Calculated properties

monoclinic GaIn4P2As3 (space group #5) by PET-MAD-S 1.6 (machine-learned potential) → bulk modulus K 61 GPa
(101) tetragonal MoZr2Ge2 surface (space group #127), t_film = 9.9 Å by DFT-PBEsol → near-Fermi-level density of states (DOS, window half-width ≈ 0.2 eV) 0.661 states/eV per atom
monoclinic Lu3LaTe2SeS (space group #6) by PET-OMAD-S (machine-learned potential) → GH 28.25 GPa, polycrystalline Young's modulus (Hill) 73.93 GPa, max. Γ phonon freq. (computed cell) 298.3 cm^-1, mixing energy relative to La4Te2SeS and Lu4Te2SeS in the P2/m structure -0.943 meV per atom, Poisson's ratio (Hill) 0.308, vL (polycrystal) 3.449 km/s
(010) orthorhombic SnBaS3 surface (space group #62), t_film = 5.9 Å by HSEsol → calculated energy gap 2.85 eV
monoclinic Al6WNb (space group #12), neutral C in an interstitial position, 24-atom supercell, referenced to the pure elements by MACE-MPA-0 (machine-learned potential) → formation enthalpy 1.77 eV
(11-20) trigonal Ni2LaMgP2 surface (space group #164), t_film = 5.9 Å by DFT (LDA) → near-Fermi-level density of states (DOS, window half-width ≈ 0.2 eV) 0.546 states/eV per atom
LiCaBi (space group Pnma), (001) surface, 12.6 Å film by DFT-PBEsol → E_vac − E_CBM 2.22 eV
(0001) rhombohedral Fe6ScGe4 surface (space group #166), t_film = 19.6 Å by vdW-DF2 (remark: not the ground state) → workfunction 5.13 eV
tetragonal PbSnOs2V2Li2 (space group #115) by PBEsol+DMFT → largest local d moment surviving at long times in the paramagnet 0.108 Bohr magnetons, instantaneous d-shell moment (maximum over sites) 1.880 Bohr magnetons
Li2EuGeS4 (space group I-42m), Pb substituting for Li, 1 in 8 by DFT-HSE06 → calculated largest gap near EF 0.675 eV, calculated energy separation between the highest filled and lowest empty states 0.675 eV, net μ_spin per cell 27 Bohr magnetons, largest local magnetic moment (spin contribution) 6.710 Bohr magnetons [measured: undoped Li2EuGeS4 (I-42m): band gap = 2.54 eV]
Mg2SeI2, neutral Se-site vacancy in a sheet, 35-atom supercell, referenced to the pure elements by MS2 (remark: doubtful: it includes the strain energy of another functional's geometry) → formation enthalpy 4.31 eV
Li2SiS3 (space group Cc) by DFT-HSE06 → average distance between Si and its 4 nearest neighbours 2.137 Å
monoclinic Zn2Ag2Au3 (space group #12) by HISS → calculated energy gap 0.00 eV
orthorhombic Pd4PtCu3Fe (space group #42) by DFT-r2SCAN → net spin moment 0.49 μB/atom
(11-20) rhombohedral Ga3InAsSb3 surface (space group #160), t_film = 4.3 Å by DFT-r2SCAN → valence band maximum below the vacuum level 5.16 eV
rock-salt ScN (space group Fm-3m), Ti substituting for Sc, 1 in 16 by DFT-r2SCAN → near-Fermi-level density of states (DOS, window half-width ≈ 0.4 eV) 0.083 states/eV per atom
tetragonal Zn2Cu9Ge (space group #123), neutral B in an interstitial position, 48-atom supercell, referenced to the pure elements by DFT-PBEsol → formation enthalpy 2.19 eV
Sc2FeCo3, (10-10) film, about 8 Å thick (on the ordered crystal's own axes) by DFT-r2SCAN (remark: doubtful) → workfunction 3.28 eV
(001) orthorhombic V3Ti surface (space group #63), t_film = 10.5 Å by DFT-r2SCAN → ⟨dNN⟩ 2.453 Å, film thickness t from the outermost nuclear positions 8.475 Å, smallest interatomic separation 2.357 Å
Ta5Cu4Ge4 (space group I4/m), (101) surface, 3.4 Å film by DFT-HSE06 → near-Fermi-level density of states (DOS, window half-width ≈ 0.2 eV) 0.486 states/eV per atom
(100) orthorhombic MgRb2HF3 surface (space group #71), t_film = 10.1 Å by HISS+SOC → E_vac − E_CBM 0.64 eV
(100) tetragonal ZnHg2CdS4 surface (space group #121), t_film = 14.3 Å by mBEEF → calculated energy gap 1.06 eV
Li4SrAs2 (space group R-3m), Si substituting for As, 1 in 14 by optB88-vdW (remark: doubtful: it includes the strain energy of another functional's geometry) → ΔE_sub 2.64 eV
rhombohedral MoTi7C4 (space group #160) by r2SCAN+SOC → near-Fermi-level density of states (DOS, window half-width ≈ 0.4 eV) 0.619 states/eV per atom